Computed values

compound  symmetry  expt.  functional  volume per atom [Å³/atom]
monoclinic Ca2OsIO6  No. 12  -  r2SCAN meta-GGA  14.8
Rh2Cu2Zn3  R-3m  -  r2SCAN meta-GGA  12.9
trigonal Cs3Ca2PuCl9  No. 164  -  r2SCAN+U  33.1
tetragonal MgZnS2  No. 122  -  r2SCAN meta-GGA  21.1
La3Ti2O4N3  Immm  -  r2SCAN meta-GGA  13.3
Ag2GaSn  P21/m  -  r2SCAN meta-GGA  20.3
rhombohedral Cs4RbH5  No. 166  -  r2SCAN+rVV10  30.1
monoclinic Rb3PrPm2O6  No. 12  -  r2SCAN meta-GGA  18.8
trigonal PbHgPuBr6  No. 149  -  r2SCAN+rVV10  35.2
orthorhombic Lu3B5O12  No. 53  -  r2SCAN meta-GGA  9.0
monoclinic Sc2W3Ge4  No. 14  -  r2SCAN meta-GGA  16.5
monoclinic Y2PdSn  No. 11  -  r2SCAN meta-GGA  25.3
rhombohedral K3PbPu3S8  No. 166  -  r2SCAN+rVV10  27.9
orthorhombic Mg3NiIr2  No. 65  -  r2SCAN meta-GGA  14.5
monoclinic Sn3O(PO4)3  No. 11  -  r2SCAN meta-GGA  14.3
monoclinic K2UPuSe4  No. 10  -  r2SCAN+rVV10  30.1
tetragonal Ti3Mo2Pt  No. 123  -  r2SCAN meta-GGA  15.7
tetragonal MoNiPdPt  No. 99  -  r2SCAN meta-GGA  14.0
monoclinic C16H16Se4  No. 14  -  r2SCAN+rVV10  11.3
rhombohedral KLiSr2I6  No. 146  -  r2SCAN+rVV10  42.3
orthorhombic KTbCr2O8  No. 19  -  r2SCAN meta-GGA  14.7
MgCu2Au6  C2/m  -  r2SCAN meta-GGA  16.2
trigonal FeCo3Ni8  No. 162  -  r2SCAN meta-GGA  10.7
cubic UCu4Ag  No. 216  -  r2SCAN meta-GGA  15.2
hexagonal HfCoZn  No. 189  -  r2SCAN meta-GGA  15.0
Na3P11  Pbcn  volume = 22.77 Å³/atom (diffraction)  r2SCAN meta-GGA  23.0
monoclinic Ba2Ga2Sn3  No. 12  -  r2SCAN meta-GGA  31.1
trigonal RbKRuCl6  No. 149  -  r2SCAN+rVV10  31.8
rhombohedral CaPtAu2Ga4  No. 166  -  r2SCAN meta-GGA  19.7
monoclinic C14H10O4  No. 13  -  r2SCAN+rVV10  9.3
monoclinic BaLa2TeO7  No. 14  -  r2SCAN meta-GGA  14.8
rhombohedral Bi6WO12  No. 148  -  r2SCAN meta-GGA  15.5